First-principles data

compound, space group, case, functional, remark, top optical phonon [cm-1], experimental value
BaBiBrZn, "R-3m, rhombohedral", -, PBEsol, without LO-TO splitting, 135, -
BiCdFSr, "P4/nmm, tetragonal", +1% uniaxial strain parallel to [110], r2SCAN, without LO-TO splitting, 222, -
spinel magnesium orthosilicate, -, -, r2SCAN, without LO-TO splitting, 835, "highest zone-centre phonon = 837 cm⁻¹ (spinel, powder, micro-Raman)"
GeMoY, "P4/nmm, tetragonal", -, PET-OMat-S (machine-learned potential), without LO-TO splitting, 238, -
NO2ScZn2, "Cmc21, orthorhombic", -, PBEsol, without LO-TO splitting, 605, -
HfNV2, "P4/nmm, tetragonal", -, PBEsol, without LO-TO splitting, 544, -
GaIn4P3Sb2, "R3m, rhombohedral", -, PBEsol, without LO-TO splitting, 312, -
Ag2Zn3Al, R-3m, -, PBEsol, without LO-TO splitting, 384, -
AlBeInSe3Te, "P1, triclinic", -, PBEsol, without LO-TO splitting, 479, -
AgInO8Te2, "C2/m, monoclinic", +3% equibiaxial strain in (001), PET-MAD-S 1.6 (machine-learned potential), doubtful: it relaxed to a cell whose proportions differ from the given one's by over 8%; without LO-TO splitting, 814, -
CHf2Se MAX phase, -, -, SevenNet-0 (machine-learned potential), without LO-TO splitting, 436, -
iron monosilicide, "P6/mmm, hexagonal", using the FeGe cell parameters, r2SCAN, without LO-TO splitting, 343, "unstrained FeSi (cubic B20, P213): highest zone-centre phonon = 436 cm⁻¹ (Raman scattering)"
Ba2LaO6Ta, "R-3, rhombohedral", -, PBEsol, without LO-TO splitting, 773, -
Cr3Si, Pm-3n, -1.2% biaxial strain in the (110) plane, PBEsol, without LO-TO splitting, 446, -
YZn4Zr, "F-43m, cubic", -, r2SCAN, without LO-TO splitting, 233, -
manganese, "R-3m, rhombohedral", "(0001) in-plane biaxial strain of +2%, no out-of-plane cell relaxation", MEAM (force field), without LO-TO splitting, 199, -